DD-RSH-CAM gives ordered YSc1.5Al0.5N3 in Pm, monoclinic a calculated widest band gap in the vicinity of the Fermi level of 1.232 eV and a calculated HOMO-LUMO energy gap ΔE_HL of 1.232 eV.
DD-RSH-CAM predicts that MgLiKO2 in C2/m, monoclinic has a calculated widest band gap in the vicinity of the Fermi level of 7.363 eV and a calculated HOMO-LUMO energy gap ΔE_HL of 7.363 eV.
Experiment gives BaTiO3 (P4mm) a band gap of 3.3 eV (n-type). r2SCAN+rVV10 predicts that Cr at the Ti position in rhombohedral barium titanate (1 of 9 replaced) has a calculated widest band gap in the vicinity of the Fermi level of 1.725 eV and a calculated HOMO-LUMO energy gap ΔE_HL of 0.000 eV.
HSE06 gives B3N2P in C222, orthorhombic a calculated widest band gap in the vicinity of the Fermi level of 2.308 eV and a calculated HOMO-LUMO energy gap ΔE_HL of 2.308 eV.
HSE06 predicts that In at the Bi position in bismuth oxytelluride in I4/mmm, tetragonal (x_In = 10%) has a calculated widest band gap in the vicinity of the Fermi level of 0.461 eV and a calculated HOMO-LUMO energy gap ΔE_HL of 0.461 eV.
Measurements on undoped GeO2 (rutile, P42/mnm) find a band gap of 4.68 eV (10 K, optical absorption). HSE06 gives Se at the Ge position in rutile germanium dioxide in P42/mnm, tetragonal (1 of 16 replaced) a calculated widest band gap in the vicinity of the Fermi level of 2.949 eV and a calculated HOMO-LUMO energy gap ΔE_HL of 2.949 eV.
PBEsol gives Be substituting for Al in WAlO4 in C2/m (1 in 6) (remark: doubtful) a calculated widest band gap in the vicinity of the Fermi level of 0.623 eV.
revPBE0 predicts that In4SnO8 in C2/m has a calculated widest band gap in the vicinity of the Fermi level of 3.502 eV and a calculated HOMO-LUMO energy gap ΔE_HL of 3.502 eV.
DD-RSH-CAM gives Ti at the In position in InCu2TlCl6 in R-3, rhombohedral (1 of 4 replaced) (remark: doubtful) a calculated widest band gap in the vicinity of the Fermi level of 5.038 eV and a calculated HOMO-LUMO energy gap ΔE_HL of 5.038 eV.
DD-RSH-CAM gives PdPbF4 in I4/mcm, tetragonal a calculated widest band gap in the vicinity of the Fermi level of 5.549 eV and a calculated HOMO-LUMO energy gap ΔE_HL of 5.549 eV.
HSE06 predicts that AgBGeO4 in I-4 has a calculated widest band gap in the vicinity of the Fermi level of 3.590 eV and a calculated HOMO-LUMO energy gap ΔE_HL of 3.590 eV.
HSE06 gives Tl at the In position (site 1 of 2) in In2AcRbBr6 in R3, rhombohedral (1 of 6 replaced) a calculated widest band gap in the vicinity of the Fermi level of 4.022 eV and a calculated HOMO-LUMO energy gap ΔE_HL of 4.022 eV.
HSE06 gives calcium metavanadate in C2/m, monoclinic a calculated widest band gap in the vicinity of the Fermi level of 4.589 eV and a calculated HOMO-LUMO energy gap ΔE_HL of 4.589 eV.
revTPSS gives rhombohedral perovskite potassium niobate a calculated widest band gap in the vicinity of the Fermi level of 2.414 eV and a calculated HOMO-LUMO energy gap ΔE_HL of 2.414 eV.
In experiments on Li2O (Fm-3m), the band gap is 8.0 eV. HSE06 gives Li2O in Fm-3m a calculated widest band gap in the vicinity of the Fermi level of 6.663 eV and a calculated HOMO-LUMO energy gap ΔE_HL of 6.663 eV.
r2SCANh predicts that Hg at the In position in wolframite indium tantalate in P2/c, monoclinic (1 of 8 replaced) has a calculated widest band gap in the vicinity of the Fermi level of 3.594 eV, a calculated HOMO-LUMO energy gap ΔE_HL of 0.919 eV, a net magnetic moment of the simulation cell (spin only) of 1 μ_B and a maximum local spin moment of 0.253 μ_B.